DFT results

We ran r2SCAN+rVV10 on monoclinic zinc molybdenum oxide (ZnMoO4) in P2/c and found that its formation energy per atom is -2.0 eV per atom. Experimentally, ZnMoO4 (P-1) has a formation enthalpy of -1139.7 kJ/mol. When the (11-20) face of rhombohedral FeCo2Ni intermetallic in R3m (slab thickness = 6.2 Å) is calculated with HSE06, the computed energy gap is 0.0 eV. When a neutral C vacancy (next to 1 Ge and 3 Si) in Ge5Si5C2 in P1 (24-atom cell) is calculated with r2SCAN (remark: doubtful: a label or description may not fit the structure that was computed), the mean outward NN displacement Δr around the defect is -0.257 Å. We ran r2SCAN+D3(BJ) on monoclinic ordered W0.4Mo0.6S1.2Se0.8 in Cm and found that its hole conductivity effective mass (directional harmonic mean) is 0.771 m_e. When a neutral Al-on-Sb antisite (site 2 of 2) in Al5P2Sb3 in I-4m2 (50-atom cell) is calculated with PBEsol, the net magnetic moment of the simulation cell (spin only) is 2 μB and the highest spin moment of any atom is 0.311 μB. When neutral Se(i) in triclinic potassium tin selenide (K2SnSe3) in P-1 (36-site supercell) is calculated with HSE06, the computed maximum bandgap in the neighbourhood of the Fermi energy is 2.317 eV and the computed E_LUMO − E_HOMO is 2.317 eV. We ran LDA on Zn(Fe) (site 2 of 2) in trigonal Fe4Ir7Ni intermetallic in P-3m1 (Zn doping level: 25%) and found that its near-Fermi-level density of states (DOS, window half-width ≈ 0.4 eV) is 1.117 states/eV per atom, its electron spin polarization in an energy window around EF is 6.69 %, its net magnetic moment of the simulation cell (spin only) is 6.047 μB and its highest spin moment of any atom is 2.138 μB. When tetragonal ZrCo2Ni4 intermetallic in I4/mmm is calculated with r2SCAN, the net magnetization is 0.7 μB/atom. We ran PBEsol on Ir substituting for Si (site 2 of 2) in kyanite (Al2SiO5) in P-1 (1 in 4) and found that its net magnetic moment of the simulation cell (spin only) is 1 μB and its highest spin moment of any atom is 0.439 μB. When the (110) face of tetragonal rhenium gallium silicide (ReGaSi) in P4/nmm (slab thickness = 11.2 Å) is calculated with HSEsol (remark: doubtful: it includes the strain energy of another functional's geometry), the E_surf is 2.6 J/m². We ran PBEsol on orthorhombic magnesium vanadium oxide (MgV2O4) in Imma and found that its near-Fermi-level density of states (DOS, window half-width ≈ 0.4 eV) is 0.462 states/eV per atom, its electron spin polarization in an energy window around EF is 80.45 % and its highest spin moment of any atom is 1.739 μB. When MgV2O4 (tetragonally distorted spinel, I-4m2) is measured, the ordered moment is 0.47 μB (for V, neutron diffraction). We ran r2SCAN on the (100) face of tetragonal BaZnIn3 intermetallic in I4mm (slab thickness = 7.1 Å) and found that its E_vac − EF is 3.6 eV. When Zr(Ta) (15-fold site) in rhombohedral Ta7Ir6 intermetallic in R-3m (substituted fraction x = 1/28) is calculated with HSE06, the substitution energy is -0.2 eV. When tetragonal ordered Hf0.8Ti0.2N in I4/m is calculated with MS-B86bl, the near-Fermi-level density of states (DOS, window half-width ≈ 0.2 eV) is 0.358 states/eV per atom. When rhombohedral ordered GaSe0.5S0.5 in R-3m is calculated with r2SCAN+D3(BJ), the a-axis length is 3.679 Å and the length of lattice vector c is 47.27 Å. When neutral V(Pt) (next to 2 Hf and 10 Pt) in tetragonal HfPt8 intermetallic in I4/mmm (27-atom host supercell, Pt-rich regime) is calculated with HSE06 (remark: doubtful: it includes the strain energy of another functional's geometry), the energy of formation is 1.2 eV. When orthorhombic ordered InTe0.5S0.5(110) surface in Pmn21 (slab thickness = 6.3 Å) is calculated with r2SCAN, the electron affinity (EA) is 3.5 eV. We ran r2SCAN on hexagonal Nb2FeGa3 intermetallic in P63/mmc and found that its near-Fermi-level density of states (DOS, window half-width ≈ 0.4 eV) is 0.436 states/eV per atom, its electron spin polarization in an energy window around EF is -26.02 % and its highest spin moment of any atom is 2.074 μB. When the (0001) face of hexagonal Pd3In intermetallic in P63/mmc (slab thickness = 20.4 Å) is calculated with HSE06, the E_vac − EF is 4.8 eV. When S(O) in double perovskite Sr2GaTaO6 in Fm-3m (substituted fraction x = 1/18) is calculated with SevenNet-0 (machine-learned potential) (remark: doubtful: the cell's symmetry or starting geometry may have kept it from a lower structure), the substitution energy is 3.6 eV. We ran r2SCAN on trigonal ordered In0.25Al0.75As0.5Sb0.5 in P3m1 and found that its a-axis length is 4.243 Å and its length of lattice vector c is 14.06 Å. We ran r2SCAN on trigonal La3Sb2S(10-10) surface in P-3m1 (slab thickness = 15.3 Å) and found that its E_surf is 1.3 J/m². We ran HLE17 on the (101) face of tetragonal ScV2Ga4 intermetallic in I4/mmm (slab thickness = 4.0 Å) and found that its near-Fermi-level density of states (DOS, window half-width ≈ 0.2 eV) is 1.064 states/eV per atom. When trigonal thallium chromium vanadium iodide (TlCrVI6) in P312 is calculated with TASK, the average electron effective mass is 1.50 m_e. We ran r2SCAN on rhombohedral cesium rubidium copper antimonide (Cs4RbCuSb2) in R-3m and found that its computed maximum bandgap in the neighbourhood of the Fermi energy is 1.077 eV and its computed E_LUMO − E_HOMO is 1.077 eV. When tetragonal silver zinc telluride (AgZnTe2) in I-42d is calculated with vdW-DF2 (remark: doubtful: it includes the strain energy of another functional's geometry), the formation energy per atom is -0.2 eV per atom. When neutral V(C) (next to 3 Hf and 3 Ti) in rhombohedral hafnium tungsten titanium carbide (Hf2WTiC4) in R3m (32-site supercell) is calculated with HSE03, the near-Fermi-level density of states (DOS, window half-width ≈ 0.4 eV) is 0.219 states/eV per atom. We ran PBEsol+SOC on the (11-20) face of rhombohedral francium potassium chloride (FrKCl2) in R-3m (slab thickness = 4.7 Å) and found that its electron affinity (EA) is 1.4 eV. When BaAgZn2 in R-3m is calculated with LDA, the near-Fermi-level density of states (DOS, window half-width ≈ 0.4 eV) is 0.675 states/eV per atom. When neutral v(C) (site 2 of 2) in rhombohedral vanadium aluminum carbide (V5Al2C3) in R-3m (40-site supercell) is calculated with r2SCAN, the mean outward NN displacement Δr around the defect is 0.021 Å and the maximum host-atom displacement is 0.059 Å. We ran LDA on La2YNi in Pnma (remark: doubtful: it includes the strain energy of another functional's geometry) and found that its formation energy per atom is -0.1 eV per atom. We ran LDA on monoclinic ordered Sr0.5Ca0.5Si0.75Ge0.25N in Pm (remark: doubtful: it includes the strain energy of another functional's geometry) and found that its formation energy referenced to the P21/m phases of SrCaGe2N2 and SrCaSi2N2 is 6.112 meV/atom.